Within r2SCAN, CdSc2Te4 [I-4] (-3% strain applied along the [001] axis) is found to have a calculated smallest direct gap of 2.075 eV.
Ge3Si [P63mc] was studied in GW (G0W0 from PBE) (remark: doubtful: the step to a band edge, which was taken from another method's bands, may not hold here), where its calculated smallest direct gap equals 0.812 eV.
Within PBE0@PBE, In2GaAlS6 [R3] is found to have a calculated smallest direct gap of 2.401 eV.
Within PBE0@PBE, ZnLa2P2Te [P-6m2] (ε_biax = +1.5% in the (0001) plane, all other strains zero) is found to have a calculated smallest direct gap of 3.202 eV.
CsNaS [P4/nmm] was studied in PBE0@PBE, where its calculated smallest direct gap equals 4.194 eV.
InGaAl2Se6 [Cm] (biaxially strained by +2.4% in the (001) plane) was studied in HSE06@PBE, where its calculated smallest direct gap equals 2.026 eV.
Within PBEsol0, LiCuO2 [C2/m] is found to have a calculated smallest direct gap of 3.456 eV.
Y3ScO6 [Cmc21] was studied in r2SCAN, where its calculated smallest direct gap equals 4.277 eV.
Within PBEsol, K2CuAsCl6 [Fm-3m] (in the K2CuSbCl6 lattice) is found to have a calculated smallest direct gap of 1.473 eV.
Ba2ZrTiO6 [Fm-3m] was studied in HSE06, where its calculated smallest direct gap equals 3.889 eV.
Experimentally, MnCr2O4 (Fd-3m) has a band gap of 2.5 eV (single crystal, 10 K, optical conductivity onset from reflectivity). Within HSEsol, manganese chromite [I41md] is found to have a calculated smallest direct gap of 3.805 eV and a largest spin moment on one atom of 4.457 μB.
When MgZnO2 (alloy, P63mc) is measured, the band gap is 4.5 eV (film). MgZnO2 [Pmn21] (-2.4% axial strain along [001] at fixed cross-section) was studied in r2SCAN+rVV10, where its calculated smallest direct gap equals 2.259 eV.
Within PBE0@PBE, Rb2LuAgI6 [Fm-3m] is found to have a calculated smallest direct gap of 4.023 eV.
Within rSCAN, a sheet of WMoSeS2Te (uniaxial ε = +1.6% along the shortest lattice translation) is found to have a calculated smallest direct gap of 1.698 eV.
Within PBE, Sn2Ge2SeTe3 [Cm] (+0.8% strain applied along the [001] axis) is found to have a calculated smallest direct gap of 0.421 eV.
Experiment gives MgZn2O3 (alloy, P63mc) a band gap of 3.99 eV (film, optical transmission). Within PBEsol, MgZn2O3 [R3] (biaxially strained by +1.6% in the (0001) plane) is found to have a calculated smallest direct gap of 1.425 eV.
In experiments on SiC (cubic, F-43m), the smallest direct gap is 6.0 eV (300 K). 2H-SiC [P63mc] (started as wurtzite) was studied in HSE06, where its calculated smallest direct gap equals 5.063 eV.
Within HSE06@PBE, GeCO4 [F-43m] is found to have a calculated smallest direct gap of 5.158 eV.
Within TPSS, magnesium chromate [I41/amd] is found to have a calculated smallest direct gap of 2.010 eV.
Within HSE03, Mg4As2O9 [P-3] (pressure: 4 GPa) is found to have a calculated smallest direct gap of 2.903 eV.
Sr2HfPbO6 [Fm-3m] was studied in r2SCAN, where its calculated smallest direct gap equals 3.253 eV.
potassium tetrafluoropalladate(II) [P4/mmm] was studied in HSE06@PBE, where its calculated smallest direct gap equals 3.377 eV.
Within PBEsol, LaAl2GaO6 [R3] is found to have a calculated smallest direct gap of 4.018 eV.
Experimentally, GaAs (F-43m) has a band gap of 1.43 eV (sphalerite, at Γ). cubic gallium arsenide was studied in HSE06@PBE, where its calculated smallest direct gap equals 0.864 eV.
Sc4InAlN6 [C2/m] (-2% strain applied along the [001] axis) was studied in r2SCAN, where its calculated smallest direct gap equals 1.347 eV.
Within AM05, HgMgS2 [P3m1] (-2% strain applied along the [0001] axis) is found to have a calculated smallest direct gap of 0.739 eV.
Zn2STe [P3m1] was studied in HSE06+D3(BJ), where its calculated smallest direct gap equals 1.338 eV.
Within r2SCAN+D3(BJ), Tl2Te5 [I4/m] (ε_biax = +1.6% in the (110) plane, all other strains zero) is found to have a calculated smallest direct gap of 0.183 eV.
Experiment gives AlSb (F-43m) a smallest direct gap of 2.22 eV (zincblende, 298 K, electroreflectance). cubic aluminum antimonide was studied in PBE, where its calculated smallest direct gap equals 1.458 eV.
Within PBE, Al2AsSb [R3m] (+1.2% shear strain between [0001] and [1-100]) is found to have a calculated smallest direct gap of 0.401 eV.
ZrSSe [P3m1] was studied in HSEsol, where its calculated smallest direct gap equals 1.949 eV.
Within r2SCAN, InAlAs2 [P3m1] is found to have a calculated smallest direct gap of 1.086 eV.